Simulation summary

formula & space group & case & functional & remark & result & lab value \\
\hline
Sc3As2S & Immm & at 20 GPa & MS-B86bl & - & V/N 16.9 Å³ per atom & - \\
BaRuTe & P-6m2 & - & PET-OMat-S (machine-learned potential) & - & lowest ω_opt(Γ) (< 0 if imaginary) 54.99 cm-1 & - \\
SiO2 & P6322 & +2.25% shear strain between [11-20] and [1-100] & r²SCAN+D4 & - & lowest ω_opt(Γ) (< 0 if imaginary) -25.21 cm-1; direction-averaged n(0) 1.451 & unstrained SiO2 (quartz): refractive index = 1.544 (white light) \\
NbAs (niobium arsenide) & I41md & - & r2SCAN & without LO-TO splitting & top zone-centre optical mode 268 cm-1 & highest zone-centre phonon = 275 cm⁻¹ (body-centred tetragonal, non-centrosymmetric (C4v), single crystal, 300 K, Raman spectroscopy) \\